- Sn3Ge4SeTe6 (Cm), neutral vacancy on the Ge sublattice (site 1 of 4), 42-site supercell: r2SCAN calculated widest gap near the Fermi level 0.361 eV, calculated gap between filled and empty levels 0.000 eV
- RbCl2F (Cm), Br substitutional on F, site fraction 1/9: HSE06 calculated widest gap near the Fermi level 3.756 eV, calculated gap between filled and empty levels 3.756 eV
- CsK2Cu3Sb2 (R-3m), neutral K interstitial, 32-site supercell: PBEsol calculated widest gap near the Fermi level 0.570 eV, calculated gap between filled and empty levels 0.000 eV
- ZrSn2S3Se3 (P3m1), As substitutional on S (site 3 of 3), site fraction 1/12: r2SCAN+D3(BJ) calculated widest gap near the Fermi level 0.582 eV, calculated gap between filled and empty levels 0.000 eV
- alpha-PbO2-type SnO2 (Pbcn), Mn substitutional on Sn, with 25% manganese: HSE06 calculated widest gap near the Fermi level 3.244 eV, calculated gap between filled and empty levels 3.244 eV, net spin moment of the cell 3 μB, largest spin moment on one atom 2.776 μB; vs observed: SnO2 (Pbcn): band gap = 3.74 eV (film, optical transmission)
- Cd4HgSTe4 (R3m), P substituting for S, 1 in 4: HSE06 calculated widest gap near the Fermi level 0.963 eV, calculated gap between filled and empty levels 0.000 eV
- Cs2PdH2 (I4/mmm): HSE06 calculated widest gap near the Fermi level 2.024 eV, calculated gap between filled and empty levels 2.024 eV
- MoSTe, 2D form: HISS calculated widest gap near the Fermi level 1.792 eV, calculated gap between filled and empty levels 1.792 eV
- orthorhombic CaGe2O5, P substitutional on O (site 4 of 4), site fraction 1/20: PBEsol0 calculated widest gap near the Fermi level 2.417 eV, calculated gap between filled and empty levels 2.417 eV, net spin moment of the cell 1 μB, largest spin moment on one atom 0.421 μB
- Ag2SnTe3 (Fdd2): HSE06 calculated widest gap near the Fermi level 0.536 eV, calculated gap between filled and empty levels 0.275 eV; vs observed: Ag2SnTe3 (phase not stated): band gap = 0.08 eV (thermal gap, transport)
- GaAl4N2P3 (I-4m2): HSE06 calculated widest gap near the Fermi level 0.571 eV, calculated gap between filled and empty levels 0.571 eV
- cubic CaSiO3 perovskite (Pm-3m): HSE06 calculated widest gap near the Fermi level 5.757 eV, calculated gap between filled and empty levels 5.757 eV
- BaLa2PdO5 (P4/mbm), In substitutional on Pd, site fraction 1/4: DD-PBE0 calculated widest gap near the Fermi level 2.019 eV, calculated gap between filled and empty levels 2.019 eV, net spin moment of the cell 1 μB, largest spin moment on one atom 0.687 μB
- Mg2Cd4S3Se3 (P3m1), neutral Se interstitial, 36-site supercell: r2SCAN calculated widest gap near the Fermi level 0.832 eV, calculated gap between filled and empty levels 0.832 eV
- LaSF (Pnma), Se substitutional on S, with 25% selenium: HSE06 calculated widest gap near the Fermi level 3.878 eV, calculated gap between filled and empty levels 3.878 eV; vs observed: undoped LaSF (P4/nmm): band gap = 2.71 eV (powder, diffuse reflectance)
- GaBNP, neutral Ga vacancy in a sheet, 32-atom cell: HISS (remark: doubtful) calculated widest gap near the Fermi level 0.874 eV, net spin moment of the cell 1 μB